Bi2 Br1 Cl1 O2 (Imma), Pb on the Bi site (Pb$_{\mathrm{Bi}}$) (site 2 of 2), 1-in-8 replacement
functional: r2SCAN+rVV10
calculated widest band gap in the vicinity of the Fermi level: 2.343 eV
calculated highest occupied to lowest unoccupied eigenvalue gap: 0.068 eV

indium gallium telluride (InGa$_3$Te$_4$) (P3m1)
functional: LDA
calculated widest band gap in the vicinity of the Fermi level: 0.320 eV
calculated highest occupied to lowest unoccupied eigenvalue gap: 0.320 eV

2H-silicon carbide, neutral Si-on-C antisite defect (Si$_{\mathrm{C}}$), 36-atom host supercell
functional: PBEsol
calculated widest band gap in the vicinity of the Fermi level: 1.492 eV
calculated highest occupied to lowest unoccupied eigenvalue gap: 1.492 eV
experiment: undoped SiC (2H, P63mc): band gap = 3.2 eV

defect chalcopyrite mercury gallium selenide
functional: HSE06@PBE
calculated widest band gap in the vicinity of the Fermi level: 1.759 eV
calculated highest occupied to lowest unoccupied eigenvalue gap: 1.759 eV
experiment: band gap = 1.95 eV

α-quartz germania, Al on the Ge site (Al$_{\mathrm{Ge}}$), x_Al = 11.1%
functional: r2SCAN0
calculated widest band gap in the vicinity of the Fermi level: 4.454 eV
calculated highest occupied to lowest unoccupied eigenvalue gap: 1.592 eV
net spin magnetic moment per cell: 1 μ_B
maximum local spin moment: 0.389 μ_B
experiment: undoped GeO2 (hexagonal, quartz type, P3121): band gap = 6.6 eV

rock-salt zinc(II) oxide, Al on the Zn site (Al$_{\mathrm{Zn}}$), 1-in-16 replacement
functional: r²SCAN
calculated widest band gap in the vicinity of the Fermi level: 1.389 eV
calculated highest occupied to lowest unoccupied eigenvalue gap: 0.000 eV
experiment: undoped ZnO (phase not stated): band gap = 3.37 eV (bulk literature value)

Mo1 S2 Se2 W1 (P$\bar{6}$m2)
functional: HSE06
calculated widest band gap in the vicinity of the Fermi level: 1.513 eV
calculated highest occupied to lowest unoccupied eigenvalue gap: 1.513 eV
experiment: Mo1 S2 Se2 W1 (alloy, P63/mmc): optical gap = 1.74 eV (nanostructure, UV-Vis absorbance)

Sc2InAl2N5 (R3m), Zn substituting for Al (site 2 of 2), 1 in 8
functional: PBE
calculated widest band gap in the vicinity of the Fermi level: 1.226 eV
calculated highest occupied to lowest unoccupied eigenvalue gap: 0.000 eV

scandium indium gallium oxide (ScInGa$_2$O$_6$) (P$\bar{3}$m1), Cd on the Ga site (Cd$_{\mathrm{Ga}}$), 1-in-6 replacement
functional: r2SCANh
calculated widest band gap in the vicinity of the Fermi level: 2.520 eV
calculated highest occupied to lowest unoccupied eigenvalue gap: 0.818 eV
net spin magnetic moment per cell: 1 μ_B
maximum local spin moment: 0.314 μ_B

MgSnO2 (Pm)
functional: HSE06
calculated widest band gap in the vicinity of the Fermi level: 2.839 eV
calculated highest occupied to lowest unoccupied eigenvalue gap: 2.839 eV

copper gallium aluminum oxide (Cu$_2$GaAlO$_4$) (P$\bar{3}$m1)
functional: HSE06
calculated widest band gap in the vicinity of the Fermi level: 2.980 eV
calculated highest occupied to lowest unoccupied eigenvalue gap: 2.980 eV
experiment: CuAl0.5Ga0.5O2 (alloy, R-3m): band gap = 2.84 eV (optical absorption)

hafnium zirconium selenide (Hf$_3$ZrSe$_8$) (P2/m), S on the Se site (S$_{\mathrm{Se}}$) (site 2 of 4), 1-in-16 replacement
functional: HSE06@PBE
calculated widest band gap in the vicinity of the Fermi level: 1.262 eV
calculated highest occupied to lowest unoccupied eigenvalue gap: 1.262 eV

Mo4 Se7 Te1 (P3m1)
functional: HSE06@PBE
calculated widest band gap in the vicinity of the Fermi level: 1.002 eV
calculated highest occupied to lowest unoccupied eigenvalue gap: 1.002 eV

Pb7 S5 Te2 (P$\bar{1}$)
functional: WC
calculated widest band gap in the vicinity of the Fermi level: 0.300 eV
calculated highest occupied to lowest unoccupied eigenvalue gap: 0.300 eV

W3MoSe6Te2 (P3m1)
functional: HSEsol
calculated widest band gap in the vicinity of the Fermi level: 0.774 eV
calculated highest occupied to lowest unoccupied eigenvalue gap: 0.774 eV

Mo4S7Se (Cm)
functional: GFN1-xTB (tight binding)
remark: doubtful: it relaxed to a cell whose proportions differ from the given one's by over 8%
calculated widest band gap in the vicinity of the Fermi level: 0.898 eV
calculated highest occupied to lowest unoccupied eigenvalue gap: 0.898 eV

Ga2 S1 Se1 (P$\bar{6}$m2)
functional: HSE06
calculated widest band gap in the vicinity of the Fermi level: 1.929 eV
calculated highest occupied to lowest unoccupied eigenvalue gap: 1.929 eV

cristobalite-type boron phosphate (I$\bar{4}$), neutral P-on-B antisite defect (P$_{\mathrm{B}}$), 30-atom host supercell
functional: r²SCAN
calculated widest band gap in the vicinity of the Fermi level: 4.174 eV
calculated highest occupied to lowest unoccupied eigenvalue gap: 4.174 eV

alpha-quartz SiO2 (P3121), neutral O vacancy, 27-atom cell
functional: PBE+D3
calculated widest band gap in the vicinity of the Fermi level: 5.561 eV
calculated highest occupied to lowest unoccupied eigenvalue gap: 5.561 eV
experiment: undoped SiO2 (quartz, P3121): band gap = 9.0 eV (approximate)

tungsten molybdenum selenide (WMoSe$_4$) (P$\bar{3}$m1)
functional: PBE+D3(BJ)
calculated widest band gap in the vicinity of the Fermi level: 0.790 eV
calculated highest occupied to lowest unoccupied eigenvalue gap: 0.790 eV
experiment: Mo0.5W0.5Se2 (monolayer, P63/mmc): optical gap = 1.63 eV (monolayer, 12 K, photoluminescence)

gallium aluminum nitride (GaAlN$_2$) (Pmn2$_1$), P on the N site (P$_{\mathrm{N}}$) (next to 3 Al and 1 Ga), 1-in-16 replacement
functional: HSE06
calculated widest band gap in the vicinity of the Fermi level: 3.758 eV
calculated highest occupied to lowest unoccupied eigenvalue gap: 3.758 eV

copper indium aluminum oxide (Cu$_2$InAlO$_4$) (R$\bar{3}$m)
functional: HSEsol
calculated widest band gap in the vicinity of the Fermi level: 1.997 eV
calculated highest occupied to lowest unoccupied eigenvalue gap: 1.997 eV

Cd4 S2 Se1 Te1 (Pm), neutral Se-on-Te antisite defect (Se$_{\mathrm{Te}}$), 32-atom host supercell
functional: PBEsol
calculated widest band gap in the vicinity of the Fermi level: 0.326 eV
calculated highest occupied to lowest unoccupied eigenvalue gap: 0.326 eV

Mg4 O8 Si1 Sn1 (F$\bar{4}$3m), neutral Sn-on-Mg antisite defect (Sn$_{\mathrm{Mg}}$), 28-atom host supercell
functional: AM05
calculated widest band gap in the vicinity of the Fermi level: 1.301 eV
calculated highest occupied to lowest unoccupied eigenvalue gap: 0.550 eV